{"formula": "Sr2ZnN2", "sg": "I4/mmm", "case": "+2.25% biaxial strain in the (001) plane", "xc": "PET-MAD-S 1.6 (machine-learned potential)", "κ_l,avg (300 K) [W/m-K]": 4.010, "lattice contribution to the thermal conductivity normal to the c axis at 300 K [W/m-K]": 3.664, "κ_L,c(300 K) [W/m-K]": 4.702, "direction-averaged lattice contribution to the thermal conductivity at 300 K with every element isotopically pure [W/m-K]": 4.073}
{"formula": "TiWCo6", "sg": "P-6m2", "xc": "PBEsol", "B_0 [GPa]": 278}
{"formula": "Sr2PBr", "sg": "R-3m", "xc": "GLLB-SC", "harmonic mean of the directional hole effective masses [m_e]": 0.966}
{"formula": "Hf2N2S", "sg": "P-3m1", "case": "at 12 GPa", "xc": "PBEsol", "dilatation ΔV/V [%]": -5.711}
{"formula": "zinc-blende AlAs", "sg": "F-43m", "case": "+1% uniaxial strain along [001]", "xc": "r2SCAN", "harmonic mean of the directional hole effective masses [m_e]": 0.267, "strain energy E_s [meV atom⁻¹]": 0.575, "uniaxial stress σ (positive in tension) [GPa]": 0.835}
{"formula": "zinc-blende cadmium selenide", "xc": "rSCAN", "harmonic mean of the directional hole effective masses [m_e]": 0.225, "measured": "CdSe (P63mc): hole mass = 0.6 m_e (density-of-states)"}
{"formula": "potassium", "sg": "Im-3m", "xc": "PBE", "mean atomic volume [Å³/atom]": 73.1, "measured": "volume = 71.77 Å³/atom (66 K, diffraction)"}
{"formula": "hexagonal tantalum diboride", "xc": "TPSS", "density of states within about 0.2 eV of the Fermi energy [states/eV per atom]": 0.342, "mean Fermi speed [10⁵ m/s]": 8.718}
{"formula": "ordered TaAs0.5P0.5", "sg": "P-6m2", "xc": "PBE", "ΔE_f [eV/atom]": -0.75}
{"formula": "antifluorite lithium selenide", "case": "-1% biaxial strain in the (111) plane", "xc": "PET-OMat-S (machine-learned potential)", "strain energy E_s [meV atom⁻¹]": 0.941, "average in-plane stress (tensile positive) [GPa]": -0.851}
{"formula": "cesium peroxide", "sg": "Immm", "case": "+2.4% biaxial strain in the (001) plane", "xc": "BLYP+D3", "strain energy E_s [meV atom⁻¹]": 3.830, "average in-plane stress (tensile positive) [GPa]": 0.878}
{"formula": "TaNbN", "sg": "P4/nmm", "xc": "LDA", "mean atomic volume [Å³/atom]": 12.7}
{"formula": "w-BN", "sg": "P63mc", "case": "at 16 GPa", "xc": "HSE06@PBE", "calculated bandgap energy [eV]": 6.50, "measured": "BN (h-BN, P63/mmc) at ambient pressure: band gap = 6.1 eV"}
{"formula": "HfSiC2", "sg": "P3m1", "case": "at 4 GPa", "xc": "PBEsol", "lowest q = 0 optical phonon frequency ν_opt (minus sign if imaginary) [1/cm]": 160.0, "κ_l,avg (300 K) [W/m-K]": 38.95, "lattice contribution to the thermal conductivity normal to the c axis at 300 K [W/m-K]": 47.13, "κ_L,c(300 K) [W/m-K]": 22.58, "direction-averaged lattice contribution to the thermal conductivity at 300 K with every element isotopically pure [W/m-K]": 39.94}
{"formula": "MoTaNbC3", "sg": "I4mm", "xc": "PBEsol", "density of states within about 0.2 eV of the Fermi energy [states/eV per atom]": 0.386, "polycrystalline shear modulus in the Voigt-Reuss-Hill approximation [GPa]": 208.1, "Young's modulus (Voigt–Reuss–Hill average) [GPa]": 517.6, "C11 [GPa]": 623.1, "C12 [GPa]": 269.5, "C13 [GPa]": 126.9}
{"formula": "wurtzite GeC", "sg": "P63mc", "case": "at 3 GPa", "xc": "TPSS", "harmonic mean of the directional hole effective masses [m_e]": 0.464}